Formula, Symmetry, Case, Theory, Remark, Result, observed
ScAl3N4, P3m1, "temperature: 300, grain: 20", Boltzmann equation in the hybrid HSE06, -, "orientationally averaged κph at T = 300 K from the BTE with HSE06 force constants 79.35 W m-1 K-1; smallest eigenvalue of κ_lat (HSE06, phonon BTE, T = 300 K) 45.74 W m-1 K-1; κL anisotropy (max/min) at 300 K from the HSE06 phonon BTE 2.10; avg. phonon linewidth/frequency (300 K, BTE, HSE06) 0.30 %; relative weight of the Wigner coherence term in κ_lat at 300 K (BTE with the HSE06 hybrid functional) 0.00 %; isotropically averaged κph for 20 nm grains at 300 K at the HSE06 level 19.6 W m-1 K-1", -
K2Cu3(SeO3)4, "P-1, triclinic", temperature: 300, Boltzmann equation in the hybrid HSE06, without scattering by spins, "orientationally averaged κph at T = 300 K from the BTE with HSE06 force constants 0.74 W m-1 K-1; smallest eigenvalue of κ_lat (HSE06, phonon BTE, T = 300 K) 0.42 W m-1 K-1; κL anisotropy (max/min) at 300 K from the HSE06 phonon BTE 2.60", -
3R-LaCuO2, -, temperature: 300, Boltzmann equation in the hybrid HSE06, -, "orientationally averaged κph at T = 300 K from the BTE with HSE06 force constants 18.19 W m-1 K-1; κL along the lowest-κL direction (HSE06, 300 K) 14.56 W m-1 K-1; κ_lat anisotropy (most conductive over least conductive direction) at T = 300 K in HSE06 1.7; mean fractional phonon linewidth ⟨Γ/ω⟩ at T = 300 K from HSE06 2.6 %; relative weight of the Wigner coherence term in κ_lat at 300 K (BTE with the HSE06 hybrid functional) 0.89 %", -
half-Heusler TaIrSn, -, temperature: 300, Boltzmann equation in the hybrid HSE06, -, "orientationally averaged κph at T = 300 K from the BTE with HSE06 force constants 23.31 W m-1 K-1; smallest eigenvalue of κ_lat (HSE06, phonon BTE, T = 300 K) 23.31 W m-1 K-1; κL anisotropy (max/min) at 300 K from the HSE06 phonon BTE 1.00; avg. phonon linewidth/frequency (300 K, BTE, HSE06) 0.30 %; relative weight of the Wigner coherence term in κ_lat at 300 K (BTE with the HSE06 hybrid functional) 0.00 %", -
Bi2Ti2O7, "P2_1, monoclinic", temperature: 300, Boltzmann equation in the hybrid HSE06, -, "orientationally averaged κph at T = 300 K from the BTE with HSE06 force constants 1.33 W m-1 K-1; smallest eigenvalue of κ_lat (HSE06, phonon BTE, T = 300 K) 1.03 W m-1 K-1; κL anisotropy (max/min) at 300 K from the HSE06 phonon BTE 1.75; avg. phonon linewidth/frequency (300 K, BTE, HSE06) 6.01 %; relative weight of the Wigner coherence term in κ_lat at 300 K (BTE with the HSE06 hybrid functional) 64.66 %", -
CsZnIn2P3, "Ama2, orthorhombic", temperature: 300, Boltzmann equation in the hybrid HSE06, -, "orientationally averaged κph at T = 300 K from the BTE with HSE06 force constants 2.22 W m-1 K-1; smallest eigenvalue of κ_lat (HSE06, phonon BTE, T = 300 K) 2.02 W m-1 K-1; κL anisotropy (max/min) at 300 K from the HSE06 phonon BTE 1.27; mean fractional phonon linewidth ⟨Γ/ω⟩ at T = 300 K from HSE06 1.7 %; relative weight of the Wigner coherence term in κ_lat at 300 K (BTE with the HSE06 hybrid functional) 7.31 %", -
InGa3N4, P-43m, temperature: 300, Boltzmann equation in the hybrid HSE06, -, "orientationally averaged κph at T = 300 K from the BTE with HSE06 force constants 96.05 W m-1 K-1; smallest eigenvalue of κ_lat (HSE06, phonon BTE, T = 300 K) 96.05 W m-1 K-1; κL anisotropy (max/min) at 300 K from the HSE06 phonon BTE 1.00; avg. phonon linewidth/frequency (300 K, BTE, HSE06) 0.20 %; relative weight of the Wigner coherence term in κ_lat at 300 K (BTE with the HSE06 hybrid functional) 1.00 %", "In0.25Ga0.75N (alloy, P63mc): thermal conductivity = 2.8 W/(m K) (film, 608 nm, 295 K, time-domain thermoreflectance)"
BeGe4O9, C2/m, temperature: 300, Boltzmann equation in the hybrid HSE06, -, "orientationally averaged κph at T = 300 K from the BTE with HSE06 force constants 27.26 W m-1 K-1; avg. phonon linewidth/frequency (300 K, BTE, HSE06) 0.94 %; relative weight of the Wigner coherence term in κ_lat at 300 K (BTE with the HSE06 hybrid functional) 2.69 %", -
anatase-type SnO2, I41/amd, "temperature: 300, grain: 20", Boltzmann equation in the hybrid HSE06, -, "orientationally averaged κph at T = 300 K from the BTE with HSE06 force constants 25.59 W m-1 K-1; smallest eigenvalue of κ_lat (HSE06, phonon BTE, T = 300 K) 19.28 W m-1 K-1; κL anisotropy (max/min) at 300 K from the HSE06 phonon BTE 1.49; avg. phonon linewidth/frequency (300 K, BTE, HSE06) 0.97 %; relative weight of the Wigner coherence term in κ_lat at 300 K (BTE with the HSE06 hybrid functional) 1.23 %; isotropically averaged κph for 20 nm grains at 300 K at the HSE06 level 8.5 W m-1 K-1", "SnO2 (P42/mnm): thermal conductivity = 30.3 W/(m K) (ceramic, 311 K, 98% SnO2, bulk density 6.62 g/cm3)"
GaSiS, "R-3m, rhombohedral", temperature: 300, Boltzmann equation in the hybrid HSE06+D3, -, "orientationally averaged κph at T = 300 K from the BTE with HSE06 force constants 25.61 W m-1 K-1; smallest eigenvalue of κ_lat (HSE06, phonon BTE, T = 300 K) 3.86 W m-1 K-1; κL anisotropy (max/min) at 300 K from the HSE06 phonon BTE 9.45; avg. phonon linewidth/frequency (300 K, BTE, HSE06) 0.40 %; relative weight of the Wigner coherence term in κ_lat at 300 K (BTE with the HSE06 hybrid functional) 0.00 %", -
ZnAlRhO4, "Imma, orthorhombic", temperature: 300, Boltzmann equation in the hybrid HSE06, -, "orientationally averaged κph at T = 300 K from the BTE with HSE06 force constants 44.04 W m-1 K-1; κL along the lowest-κL direction (HSE06, 300 K) 39.5 W m-1 K-1; κL anisotropy (max/min) at 300 K from the HSE06 phonon BTE 1.25; avg. phonon linewidth/frequency (300 K, BTE, HSE06) 0.71 %; relative weight of the Wigner coherence term in κ_lat at 300 K (BTE with the HSE06 hybrid functional) 0.77 %", -
TaBO4, "I4_1/amd, tetragonal", temperature: 300, Boltzmann equation in the hybrid HSE06, -, "orientationally averaged κph at T = 300 K from the BTE with HSE06 force constants 48.43 W m-1 K-1; smallest eigenvalue of κ_lat (HSE06, phonon BTE, T = 300 K) 44.77 W m-1 K-1; κL anisotropy (max/min) at 300 K from the HSE06 phonon BTE 1.25; avg. phonon linewidth/frequency (300 K, BTE, HSE06) 0.62 %; relative weight of the Wigner coherence term in κ_lat at 300 K (BTE with the HSE06 hybrid functional) 0.94 %", -
Al2(CN2)3, "R-3c, rhombohedral", temperature: 300, Boltzmann equation in the hybrid HSE06, -, "orientationally averaged κph at T = 300 K from the BTE with HSE06 force constants 13.55 W m-1 K-1; smallest eigenvalue of κ_lat (HSE06, phonon BTE, T = 300 K) 11.76 W m-1 K-1; κL anisotropy (max/min) at 300 K from the HSE06 phonon BTE 1.46; avg. phonon linewidth/frequency (300 K, BTE, HSE06) 1.22 %; relative weight of the Wigner coherence term in κ_lat at 300 K (BTE with the HSE06 hybrid functional) 5.07 %", -
zircon-type ScVO4, I41/amd, temperature: 300, Boltzmann equation in the hybrid HSE06, -, "orientationally averaged κph at T = 300 K from the BTE with HSE06 force constants 3.57 W m-1 K-1; κL along the lowest-κL direction (HSE06, 300 K) 3.50 W m-1 K-1; κL anisotropy (max/min) at 300 K from the HSE06 phonon BTE 1.02; avg. phonon linewidth/frequency (300 K, BTE, HSE06) 4.35 %; relative weight of the Wigner coherence term in κ_lat at 300 K (BTE with the HSE06 hybrid functional) 21.47 %", -
V2O5, "C2/m, monoclinic", temperature: 300, Boltzmann equation in the hybrid HSE06, relaxed again to a c axis 14% longer than its try's, "orientationally averaged κph at T = 300 K from the BTE with HSE06 force constants 3.34 W m-1 K-1; avg. phonon linewidth/frequency (300 K, BTE, HSE06) 4.64 %; relative weight of the Wigner coherence term in κ_lat at 300 K (BTE with the HSE06 hybrid functional) 10.09 %", V2O5 (Pmmn): thermal conductivity = 4.4 W/(m K) (298 K)
LiCu2TaS4, "P-42m, tetragonal", temperature: 300, Boltzmann equation in the hybrid HSE06, -, "orientationally averaged κph at T = 300 K from the BTE with HSE06 force constants 4.19 W m-1 K-1; κL along the lowest-κL direction (HSE06, 300 K) 1.89 W m-1 K-1; κ_lat anisotropy (most conductive over least conductive direction) at T = 300 K in HSE06 2.8; mean fractional phonon linewidth ⟨Γ/ω⟩ at T = 300 K from HSE06 4.1 %; relative weight of the Wigner coherence term in κ_lat at 300 K (BTE with the HSE06 hybrid functional) 2.79 %", -
Ge5Si7As2, "P3m1, trigonal", temperature: 300, Boltzmann equation in the hybrid HSE06+D3, -, "orientationally averaged κph at T = 300 K from the BTE with HSE06 force constants 47.37 W m-1 K-1; smallest eigenvalue of κ_lat (HSE06, phonon BTE, T = 300 K) 7.61 W m-1 K-1; κL anisotropy (max/min) at 300 K from the HSE06 phonon BTE 8.84; avg. phonon linewidth/frequency (300 K, BTE, HSE06) 0.25 %; relative weight of the Wigner coherence term in κ_lat at 300 K (BTE with the HSE06 hybrid functional) 0.17 %", -
GaAl4P5, "Cmc2_1, orthorhombic", "temperature: 300, grain: 20", Boltzmann equation in the hybrid HSE06, -, "orientationally averaged κph at T = 300 K from the BTE with HSE06 force constants 40.18 W m-1 K-1; avg. phonon linewidth/frequency (300 K, BTE, HSE06) 0.39 %; relative weight of the Wigner coherence term in κ_lat at 300 K (BTE with the HSE06 hybrid functional) 0.76 %; isotropically averaged κph for 20 nm grains at 300 K at the HSE06 level 6.5 W m-1 K-1", -
Mg2TiGeO6, "R3, rhombohedral", temperature: 300, Boltzmann equation in the hybrid HSE06, -, "orientationally averaged κph at T = 300 K from the BTE with HSE06 force constants 10.17 W m-1 K-1; κL along the lowest-κL direction (HSE06, 300 K) 9.50 W m-1 K-1; κL anisotropy (max/min) at 300 K from the HSE06 phonon BTE 1.10; avg. phonon linewidth/frequency (300 K, BTE, HSE06) 1.88 %; relative weight of the Wigner coherence term in κ_lat at 300 K (BTE with the HSE06 hybrid functional) 4.80 %", -
VF2, "P-3m1, trigonal", temperature: 300, Boltzmann equation in the hybrid HSE06+D3, without scattering by spins, "orientationally averaged κph at T = 300 K from the BTE with HSE06 force constants 25.96 W m-1 K-1; smallest eigenvalue of κ_lat (HSE06, phonon BTE, T = 300 K) 3.78 W m-1 K-1; κL anisotropy (max/min) at 300 K from the HSE06 phonon BTE 9.80", -
Sr2CaHf2Ta2O12, "P1, triclinic", temperature: 300, Boltzmann equation in the hybrid HSE06, -, "orientationally averaged κph at T = 300 K from the BTE with HSE06 force constants 2.47 W m-1 K-1; smallest eigenvalue of κ_lat (HSE06, phonon BTE, T = 300 K) 2.11 W m-1 K-1; κL anisotropy (max/min) at 300 K from the HSE06 phonon BTE 1.30; mean fractional phonon linewidth ⟨Γ/ω⟩ at T = 300 K from HSE06 3.4 %; relative weight of the Wigner coherence term in κ_lat at 300 K (BTE with the HSE06 hybrid functional) 28.04 %", -
BeCo2O4, "Fd-3m, cubic", temperature: 300, Boltzmann equation in the hybrid HSE06, -, "orientationally averaged κph at T = 300 K from the BTE with HSE06 force constants 75.62 W m-1 K-1; κL along the lowest-κL direction (HSE06, 300 K) 75.6 W m-1 K-1; κL anisotropy (max/min) at 300 K from the HSE06 phonon BTE 1.00; avg. phonon linewidth/frequency (300 K, BTE, HSE06) 0.23 %; relative weight of the Wigner coherence term in κ_lat at 300 K (BTE with the HSE06 hybrid functional) 0.55 %", -
CrN2, "P6_3/mmc, hexagonal", temperature: 300, Boltzmann equation in the hybrid HSE06, -, "orientationally averaged κph at T = 300 K from the BTE with HSE06 force constants 211.51 W m-1 K-1; smallest eigenvalue of κ_lat (HSE06, phonon BTE, T = 300 K) 196.47 W m-1 K-1; κL anisotropy (max/min) at 300 K from the HSE06 phonon BTE 1.23; avg. phonon linewidth/frequency (300 K, BTE, HSE06) 0.17 %", -
MgCoCr4O8, "F-43m, cubic", temperature: 300, Boltzmann equation in the hybrid HSE06, without scattering by spins, "orientationally averaged κph at T = 300 K from the BTE with HSE06 force constants 50.35 W m-1 K-1; smallest eigenvalue of κ_lat (HSE06, phonon BTE, T = 300 K) 50.35 W m-1 K-1; κL anisotropy (max/min) at 300 K from the HSE06 phonon BTE 1.00", -
FeB2P3O12, "C2, monoclinic", temperature: 300, Boltzmann equation in the hybrid HSE06, without scattering by spins, "orientationally averaged κph at T = 300 K from the BTE with HSE06 force constants 4.60 W m-1 K-1; κL along the lowest-κL direction (HSE06, 300 K) 4.20 W m-1 K-1; κL anisotropy (max/min) at 300 K from the HSE06 phonon BTE 1.15", -
Be2GeS4, "P-42m, tetragonal", "temperature: 300, grain: 20", Boltzmann equation in the hybrid HSE06, -, "orientationally averaged κph at T = 300 K from the BTE with HSE06 force constants 27.35 W m-1 K-1; smallest eigenvalue of κ_lat (HSE06, phonon BTE, T = 300 K) 25.27 W m-1 K-1; κL anisotropy (max/min) at 300 K from the HSE06 phonon BTE 1.25; avg. phonon linewidth/frequency (300 K, BTE, HSE06) 0.50 %; relative weight of the Wigner coherence term in κ_lat at 300 K (BTE with the HSE06 hybrid functional) 0.00 %; isotropically averaged κph for 20 nm grains at 300 K at the HSE06 level 6.1 W m-1 K-1", -
BaDyAgTe3, "Cmcm, orthorhombic", temperature: 300, Boltzmann equation in the hybrid HSE06, -, "orientationally averaged κph at T = 300 K from the BTE with HSE06 force constants 1.06 W m-1 K-1; smallest eigenvalue of κ_lat (HSE06, phonon BTE, T = 300 K) 0.72 W m-1 K-1; κL anisotropy (max/min) at 300 K from the HSE06 phonon BTE 2.15; avg. phonon linewidth/frequency (300 K, BTE, HSE06) 2.59 %; relative weight of the Wigner coherence term in κ_lat at 300 K (BTE with the HSE06 hybrid functional) 9.97 %", -
DyAlWO6, "Pna2_1, orthorhombic", temperature: 300, Boltzmann equation in the hybrid HSE06, -, "orientationally averaged κph at T = 300 K from the BTE with HSE06 force constants 6.52 W m-1 K-1; smallest eigenvalue of κ_lat (HSE06, phonon BTE, T = 300 K) 4.95 W m-1 K-1; κL anisotropy (max/min) at 300 K from the HSE06 phonon BTE 1.59; avg. phonon linewidth/frequency (300 K, BTE, HSE06) 1.51 %; relative weight of the Wigner coherence term in κ_lat at 300 K (BTE with the HSE06 hybrid functional) 7.84 %", -
Ge9O3N10, "P6_3/m, hexagonal", temperature: 300, Boltzmann equation in the hybrid HSE06, -, "orientationally averaged κph at T = 300 K from the BTE with HSE06 force constants 26.32 W m-1 K-1; smallest eigenvalue of κ_lat (HSE06, phonon BTE, T = 300 K) 9.79 W m-1 K-1; κL anisotropy (max/min) at 300 K from the HSE06 phonon BTE 6.07; avg. phonon linewidth/frequency (300 K, BTE, HSE06) 0.35 %; relative weight of the Wigner coherence term in κ_lat at 300 K (BTE with the HSE06 hybrid functional) 2.21 %", -
NaCoGe2O6, "P-31m, trigonal", temperature: 300, Boltzmann equation in the hybrid HSE06, -, "orientationally averaged κph at T = 300 K from the BTE with HSE06 force constants 13.71 W m-1 K-1; smallest eigenvalue of κ_lat (HSE06, phonon BTE, T = 300 K) 1.59 W m-1 K-1; κL anisotropy (max/min) at 300 K from the HSE06 phonon BTE 12.44; avg. phonon linewidth/frequency (300 K, BTE, HSE06) 1.41 %; relative weight of the Wigner coherence term in κ_lat at 300 K (BTE with the HSE06 hybrid functional) 4.26 %", -
tetragonal PbTiO3, -, temperature: 300, Boltzmann equation in the hybrid HSE06, -, "orientationally averaged κph at T = 300 K from the BTE with HSE06 force constants 5.57 W m-1 K-1; smallest eigenvalue of κ_lat (HSE06, phonon BTE, T = 300 K) 3.37 W m-1 K-1; κL anisotropy (max/min) at 300 K from the HSE06 phonon BTE 1.98; avg. phonon linewidth/frequency (300 K, BTE, HSE06) 3.60 %; relative weight of the Wigner coherence term in κ_lat at 300 K (BTE with the HSE06 hybrid functional) 6.00 %", thermal conductivity = 2 W/(m K) (single crystal)
osarsite (OsAsS), "P2_1/c, monoclinic", temperature: 300, Boltzmann equation in the hybrid HSE06, -, "orientationally averaged κph at T = 300 K from the BTE with HSE06 force constants 48.01 W m-1 K-1; smallest eigenvalue of κ_lat (HSE06, phonon BTE, T = 300 K) 43.00 W m-1 K-1; κL anisotropy (max/min) at 300 K from the HSE06 phonon BTE 1.29; avg. phonon linewidth/frequency (300 K, BTE, HSE06) 0.26 %; relative weight of the Wigner coherence term in κ_lat at 300 K (BTE with the HSE06 hybrid functional) 0.20 %", -